Computed values

| Formula | Space group | System | Theory | Remark | Highest-frequency Γ mode without LO–TO splitting [cm^-1] | lab value |
|---|---|---|---|---|---|---|
| RhSrF6 | R-3 | - | r2SCAN meta-GGA | without LO-TO splitting | 600 | - |
| C11b AlCr2 | I4/mmm | - | DFT-LDA | without LO-TO splitting | 406 | - |
| CuCdAu2Sc2 | I4/mmm | - | BEEF-vdW | without LO-TO splitting | 236 | - |
| Al2Ga4As5Sb | P3m1 | - | r2SCAN meta-GGA | without LO-TO splitting | 384 | - |
| BiSr2SbO6 | R-3 | at 4 GPa | DFT (PBEsol) | without LO-TO splitting | 682 | - |
| NOClF4 | I4cm | at 1.5 GPa | HSE06+D3 | without LO-TO splitting | 2443 | - |
| t-VLaO4 | - | at 1.5 GPa | r2SCAN meta-GGA | without LO-TO splitting | 893 | VLaO4 (monazite, P21/c) at ambient pressure: highest zone-centre phonon 881 cm⁻¹ (infrared) |
| SrHgSi | P63/mmc | - | r2SCAN meta-GGA | without LO-TO splitting | 260 | - |
| antifluorite Li2Te | - | -0.5% biaxial strain in the (001) plane | PBEsol+D3(BJ) | without LO-TO splitting | 339 | - |
| PdCs2F3Cl | Amm2 | - | DFT (PBEsol) | without LO-TO splitting | 504 | - |
| AuTi3N2 | P63/mmc | - | DFT (PBEsol) | without LO-TO splitting | 591 | - |
| TiSn2S3Se3 | P3m1 | - | HSE06+D3(BJ) | without LO-TO splitting | 362 | - |